Computed values

Q: What does PBEsol give for trigonal GaAl2Sc3N6 in P3m1, no. 156 (remark: without LO-TO splitting)?
A: The top zone-centre optical mode is 768 cm^-1.

Q: What does MACE-MPA-0 (machine-learned potential) give for cubic RuTi3 in Fm-3m, no. 225 (remark: without LO-TO splitting)?
A: The top zone-centre optical mode is 203 cm^-1.

Experimentally, BeO (bromellite, P63mc) at ambient pressure has a highest zone-centre phonon of 1097 cm⁻¹ (Raman).
Q: What does r2SCAN give for BeO in F-43m (at 2 GPa) (remark: without LO-TO splitting)?
A: The top zone-centre optical mode is 711 cm^-1.

Q: What does SevenNet-0 (machine-learned potential) give for orthorhombic InLuYF7 in Amm2, no. 38 (remark: without LO-TO splitting)?
A: The top zone-centre optical mode is 496 cm^-1.

Task: estimate the HSE06+D3 result for monoclinic ordered In0.5Al0.5Cl3 in C2, no. 5 (-0.5% biaxial strain in the (001) plane) (remark: without LO-TO splitting).
Answer: top zone-centre optical mode 382 cm^-1

Q: What does BLYP give for cubic Cu3Pt in Pm-3m, no. 221 (+2% uniaxial strain along [110]) (remark: without LO-TO splitting)?
A: The top zone-centre optical mode is 214 cm^-1.

Task: estimate the r2SCAN result for trigonal SiGe4C in P3m1, no. 156 (+0.75% uniaxial strain along [1-100]) (remark: without LO-TO splitting).
Answer: top zone-centre optical mode 645 cm^-1

Task: estimate the PET-OMAD-S (machine-learned potential) result for tetragonal PdZr2Sb3 in P-4m2, no. 115 (remark: without LO-TO splitting).
Answer: top zone-centre optical mode 200 cm^-1

Q: What does rVV10 give for trigonal Hf3S5Te in P3m1, no. 156 (remark: without LO-TO splitting)?
A: The top zone-centre optical mode is 313 cm^-1.

Measurements on LiCl (Fm-3m) find a highest zone-centre phonon of 201 cm⁻¹ (film, far-infrared transmission).
Task: estimate the r2SCAN result for hexagonal lithium chloride (LiCl) in P63/mmc, no. 194 (remark: without LO-TO splitting).
Answer: top zone-centre optical mode 323 cm^-1

Task: estimate the LDA result for orthorhombic ordered Al0.5Ga0.5Sb0.25As0.75 in Pmm2, no. 25 (remark: without LO-TO splitting).
Answer: top zone-centre optical mode 377 cm^-1

Task: estimate the PBEsol result for tetragonal ZnCaBa in I4mm, no. 107 (remark: without LO-TO splitting).
Answer: top zone-centre optical mode 145 cm^-1

Q: What does PBEsol give for InAlPSb in R3m (remark: without LO-TO splitting)?
A: The top zone-centre optical mode is 337 cm^-1.

Q: What does HSE06+D3(BJ) give for triclinic GaHgBr4 in P-1, no. 2 (at 3 GPa) (remark: without LO-TO splitting)?
A: The top zone-centre optical mode is 308 cm^-1.

Q: What does r2SCAN give for tetragonal In3NaP2Te2 in P-4m2, no. 115 (remark: without LO-TO splitting)?
A: The top zone-centre optical mode is 309 cm^-1.

Q: What does PET-OMAD-S (machine-learned potential) give for tetragonal ordered V3W0.5Mo0.5 in P4/mmm, no. 123 (remark: without LO-TO splitting)?
A: The top zone-centre optical mode is 297 cm^-1.

Q: What does PET-OMat-S (machine-learned potential) give for tetragonal SnAgCu in P4/nmm, no. 129 (remark: without LO-TO splitting)?
A: The top zone-centre optical mode is 176 cm^-1.

Task: estimate the PBEsol result for chalcopyrite silver aluminium sulfide in I-42d, no. 122 (+2.4% biaxial strain in the (001) plane, other dimensions held) (remark: without LO-TO splitting).
Answer: top zone-centre optical mode 405 cm^-1

Task: estimate the PBEsol result for monoclinic ScPbO2F in P21/m, no. 11 (remark: without LO-TO splitting).
Answer: top zone-centre optical mode 549 cm^-1

Q: What does HSE06 give for rhombohedral BiOsBa2O6 in R-3, no. 148 (remark: not the ground state; without LO-TO splitting)?
A: The top zone-centre optical mode is 756 cm^-1.

In the lab, unstrained MoP (P-6m2) shows a highest zone-centre phonon of 409 cm⁻¹ (single crystal, Raman at room temperature).
Task: estimate the HSE06 result for MoP in P-6m2 (+2% biaxial strain in the (11-20) plane, other dimensions held) (remark: without LO-TO splitting).
Answer: top zone-centre optical mode 400 cm^-1

Task: estimate the PBEsol result for triclinic Ag2PbSiS3Se in P1, no. 1 (remark: without LO-TO splitting).
Answer: top zone-centre optical mode 497 cm^-1

Task: estimate the PBEsol result for orthorhombic Co2MnLu2 in Immm, no. 71 (on the lattice of Y2MnCo2) (remark: without LO-TO splitting).
Answer: top zone-centre optical mode 218 cm^-1

Q: What does MEAM (force field) give for L10 PtCo (+2.4% uniaxial strain along [110]) (remark: without LO-TO splitting)?
A: The top zone-centre optical mode is 222 cm^-1.